Computed values

DFT (r2SCAN) run on MgB2O4 in #7 finished: formation energy = -2.70 eV per atom
DFT (r2SCAN) run on KPdF3 in Pnma finished: V/N = 15.3 Å³ per atom
DFT (r2SCAN) run on CoMnRbAs2 in #123 finished: V/N = 22.4 Å³ per atom
HSE06+D3 run on CuNaSe in #194 finished: computed bandgap = 1.44 eV
DFT (PBE) run on FeKF4 in #36 finished: magnetization M = 0.00 μ_B/atom
DFT (r2SCAN) run on Zn4Mg3Pr in #229 finished: V/N = 20.1 Å³ per atom
hybrid DFT (HSE06) run on RhCuK2Br6 in #225 finished: computed bandgap = 1.02 eV
DFT (r2SCAN) run on Rh5W3Ti8 in #221 finished: DOS(E_F)/(mean DOS on the emptier side) = 0.31, average density of states on the emptier side = 0.91 per eV per atom
r2SCAN+U+rVV10 run on LiNbO3-type NiPbO3 finished: magnetization M = 0.00 μ_B/atom
DFT (PBE) run on CrV2N3 in R-3m, no spin finished: K_0 = 335 GPa
DFT (r2SCAN) run on Cs3As in #59 finished: crystal density = 4.52 g/cm3, cohesion energy = 1.63 eV per atom
DFT (r2SCAN) run on Tl4U3O11 in C2/m finished: V/N = 18.1 Å³ per atom
DFT (r2SCAN) run on Fe2CaO2S2 in #14 finished: highest magnetic moment on any atom = 3.29 Bohr magnetons, magnetization = 0.00 T, min(E_non-FM) − E_FM = -453.5 meV per magnetic atom
r2SCAN+U run on NaFeAsO5H in #9 finished: crystal density = 3.89 g/cm3
DFT (PBE) run on VP2O7 in #15 finished: magnetization M = 0.00 μ_B/atom
hybrid DFT (HSE06) run on MoF3 in #221 finished: V/N = 17.0 Å³ per atom; vs lab value: volume 14.81 Å³/atom (diffraction)
DFT (r2SCAN) run on Pb9Rb4 in #107 finished: computed bandgap = 1.26 eV
DFT (r2SCAN) run on Pt3Si in #62 finished: V/N = 14.8 Å³ per atom
r2SCAN+U run on CoNbCl6 in R-3 finished: V/N = 22.7 Å³ per atom
DFT (r2SCAN) run on Sc2TeO6 in #136 finished: formation energy = -2.69 eV per atom
HSEsol run on MgCaPoTe in #24 finished: V/N = 39.4 Å³ per atom
r2SCAN+rVV10 run on EuO3H3 in #2 finished: crystal density = 5.32 g/cm3, energy relative to competing phases = 10 meV per atom, cohesion energy = 4.44 eV per atom; vs lab value: EuO3H3 (P63/m): density 5.37 g/cm³
DFT (r2SCAN) run on CdBaLi3 in #42 finished: computed bandgap = 0.00 eV
rev-vdW-DF2 run on SnKAs in #186 finished: V/N = 31.6 Å³ per atom; vs lab value: volume 31.21 Å³/atom (diffraction)
DFT (r2SCAN) run on ZnCuSc in #38 finished: formation energy = -0.33 eV per atom
DFT (r2SCAN) run on CaF2 in #136 finished: formation energy = -4.16 eV per atom; vs lab value: CaF2 (Fm-3m): formation enthalpy -1228 kJ/mol, or -4.2425 eV/atom (298 K)
hybrid DFT (HSE06) run on Tl4TeO5 in #4 finished: computed bandgap = 2.46 eV
hybrid DFT (HSE06) run on BaLiTeF in #129 finished: magnetization M = 0.00 μ_B/atom
DFT (r2SCAN) run on PtRe in #123 finished: V/N = 14.8 Å³ per atom
DFT (r2SCAN) run on CoNpB4 in #139 finished: magnetization M = 0.00 μ_B/atom
r2SCAN+U run on SnMnO4 in #14 finished: crystal density = 6.17 g/cm3
hybrid DFT (HSE06) run on AgSe5 in #5 finished: computed bandgap = 1.43 eV